Computed values

Hf2TiVO8 [Pmm2] by DFT-HSE06 → maximum site-projected spin moment 0.992 Bohr magnetons
CsRbLi2Cd2Te4 [C222] by MN12-SX → theoretical VBM–CBM gap 2.3 eV
ScPb2TaO6 [P4/mmm], at 8 GPa by DFT-PBEsol (remark: doubtful) → harmonic average of the effective mass of holes over crystal directions 0.448 m₀
Ca3SiN3 [R-3] by PBEsol+D3(BJ) → theoretical VBM–CBM gap 0.6 eV
SrLaRu2Ge2 [P4mm] by DFT-HSE06 → mean atomic volume 23 A^3/atom
Cd4S3Se [Pmc2_1] by PBEsol+D3(BJ) (remark: doubtful: it includes the strain energy of another functional's geometry) → ΔH_f -0.6 eV/atom
Mg4Ir4Ga2SiGe [I4mm] by DFT-PBEsol → ΔH_f -0.5 eV/atom
RbKCdO2 [I4mm] by DFT-PBEsol → mean atomic volume 23 A^3/atom
CdHgZn3S5 [R3m] by MACE-MPA-0 (machine-learned potential) → wavenumber of the lowest-lying optical phonon at the Brillouin zone centre (negative if imaginary) 24.73 cm^-1
C4H11NO2 [P2_1/c], external pressure of 1.5 GPa by rVV10 (remark: without LO-TO splitting) → top zone-centre optical mode 3381 cm^-1
TiZrSnS6 [R-3], ordered, space group R-3, 100% unlike pairs by rev-vdW-DF2 → configurational energy (R3 ordering taken as zero) 0.030 meV atom⁻¹
Zn4SSe2Te [Pmm2], external pressure of 2 GPa by DFT-PBEsol → theoretical direct band gap 1.036 eV
TaNb2MoS8 [P-6m2], +4.5% uniaxial deformation along [1-100] by r2SCAN+D3(BJ) → density of states N(E) averaged over approximately E_F ± 0.4 eV 0.509 states/eV per atom, strain energy per atom 19.50 meV atom⁻¹, σ_uniaxial (tensile > 0) 7.384 GPa
Pt5S8Se2 [P-3m1], +2% uniaxial deformation along [1-100] by DFT (LDA) → theoretical VBM–CBM gap 0.3 eV
SrScSb [I4/mmm] by SevenNet-l3i5 (machine-learned potential) → bulk modulus B_0 42 GPa
Zr5Zn4Al [P4/mmm] by PET-MAD-S 1.6 (machine-learned potential) → C44 63.23 GPa, polycrystalline Poisson's ratio ν (Hill average) 0.358, longitudinal sound velocity v_l (polycrystalline) 4.747 km/s, shear sound speed (polycrystalline) 2.235 km/s, Debye temperature from elastic wave velocities 283.1 K
Lu4ScCd5 [P4/mmm] by DFT-r2SCAN → density of states N(E) averaged over approximately E_F ± 0.2 eV 0.665 states/eV per atom
C12H16NiO2Se8 [P-1] by HSE06+D3(BJ) (remark: doubtful: it relaxed to a cell whose proportions differ from the given one's by over 8%) → ΔH_f 0.0 eV/atom
MnFe3N4 [Pc] by DFT-PBEsol → ΔH_f -0.4 eV/atom
vacancy-ordered double perovskite cesium hexabromotellurate(IV), -0.75% uniaxial deformation along [001] by DFT-PBEsol (remark: doubtful) → harmonic average of the effective mass of holes over crystal directions 1.534 m₀
LaSn2BiO6 [R-3], +1% uniaxial deformation along [11-20] by DFT-PBEsol → strain energy per atom 0.237 meV atom⁻¹, σ_uniaxial (tensile > 0) 0.577 GPa
AlB2-type chromium diboride [P6/mmm], (0001) biaxial strain, ε = -1.5% by DFT-PBEsol → density of states N(E) averaged over approximately E_F ± 0.2 eV 0.733 states/eV per atom, mean Fermi velocity ⟨v_F⟩ 2.899 10⁵ m/s, spin polarisation of the electronic states near the Fermi level 48.61 %, maximum site-projected spin moment 0.747 Bohr magnetons, E_MCA (positive: easy axis, negative: easy plane) 0.011 meV atom⁻¹, MAE density (easy axis if positive) 0.232 MJ/m³ [measured: CrB2 (P6/mmm): ordered moment = 0.5 μB (for Cr, in a cycloidal order, by neutron scattering, on a very thin sample)]
dipotassium hexafluorostannate [Fm-3m] by MS2 → theoretical direct band gap 6.163 eV
LaFe2Zn2C [P4/mmm] by DFT-r2SCAN → ΔH_f -0.1 eV/atom
Cu2STe [I-42d] by DFT (LDA) → density of states N(E) averaged over approximately E_F ± 0.2 eV 0.684 states/eV per atom
Nb4W2RuCu [R-3m] by SevenNet-0 (machine-learned potential) → wavenumber of the lowest-lying optical phonon at the Brillouin zone centre (negative if imaginary) 49.48 cm^-1
NaLaTi2O6 [P4/mmm], +1.6% uniaxial strain along [110], other dimensions held by DFT-r2SCAN → theoretical VBM–CBM gap 2.3 eV
MgPb2ZnTe4 [Pmm2] by SCAN (remark: doubtful: it includes the strain energy of another functional's geometry) → ΔH_f -0.4 eV/atom
Pb5SnSe6 [P-3m1], +2% uniaxial strain along [0001] by DFT-HSE06 → mean atomic volume 29 A^3/atom
Cr4Sn [I4/m] by DFT (LDA) → density of states N(E) averaged over approximately E_F ± 0.2 eV 0.574 states/eV per atom
C6H14N2 [P21/c], +2.25% biaxial strain in the (001) plane by rVV10 → m_e* 1.45 m₀
Cs3MoO3H3 [R3], -1% uniaxial deformation along [1-100] by WC (remark: doubtful) → harmonic average of the effective mass of holes over crystal directions 9.219 m₀